DFT results

We ran HSE06 on RuIr3 (Pm-3m) and found that its D(E) averaged from about 0.2 eV below to about 0.2 eV above E<sub>F</sub> is 0.623 states/eV per atom.
As measured, unstrained TiCo2Sn (full Heusler, Fm-3m) has a saturation moment per atom of 0.49 μB. When TiCo<sub>2</sub>Sn (P4/mmm) (+1% biaxial strain in the (001) plane) is calculated with PBEsol+SOC, the net magnetic moment μ is 0.41 Bohr magnetons per atom.
As measured, Se (P21/c) has a volume of 28.47 Å³/atom (173 K, diffraction). When Se (P42/mnm) is calculated with r²SCAN+D3(BJ) (remark: doubtful: the k-mesh, or the interpolation on it, may be too coarse), the cell volume per atom is 26.6 Å³ per atom.
We ran PET-MAD-S 1.6 (machine-learned potential) on cubic BaTiO<sub>3</sub> (-0.8% biaxial strain in the (001) plane) and found that its strain energy E<sub>s</sub> is 1.750 meV/atom and its mean in-plane stress σ<sub>∥</sub> (positive = tensile) is -2.787 GPa.
When TiSnZrS<sub>6</sub> (P-31c) is calculated with B3PW91, the calculated E<sub>g</sub>^dir is 1.931 eV.
We ran GGA-PBEsol on SnBi2Se2Te2 (I-4m2) and found that its cell volume per atom is 30.7 Å³ per atom.
When SrAl2ZrO6 (R32) (on the lattice of BaAl2ZrO6) is calculated with LAK, the calculated E<sub>g</sub> is 3.85 eV.
When ordered In<sub>0.5</sub>Al<sub>0.5</sub>Sb<sub>0.25</sub>As<sub>0.75</sub> (P3m1) is calculated with GAM, the K<sub>0</sub> is 45 GPa.
We ran HSE06 on Li<sub>3</sub>BiO<sub>4</sub> (P2/c) and found that its average nearest-neighbor distance at the 6-coordinate Bi site is 2.096 Å.
When Ag<sub>3</sub>Co<sub>3</sub>Al (R3m) (no spin) is calculated with GGA-PBEsol, the D(E) averaged from about 0.2 eV below to about 0.2 eV above E<sub>F</sub> is 1.355 states/eV per atom.
When Pd<sub>5</sub>Hf (Cmmm) is calculated with SOGGA (remark: doubtful: it includes the strain energy of another functional's geometry), the ΔH<sub>f</sub> is -0.63 eV atom⁻¹.
We ran HSE06 on BaSn (P63/mmc) (on the lattice of BaBi) and found that its calculated E<sub>g</sub> is 0.00 eV.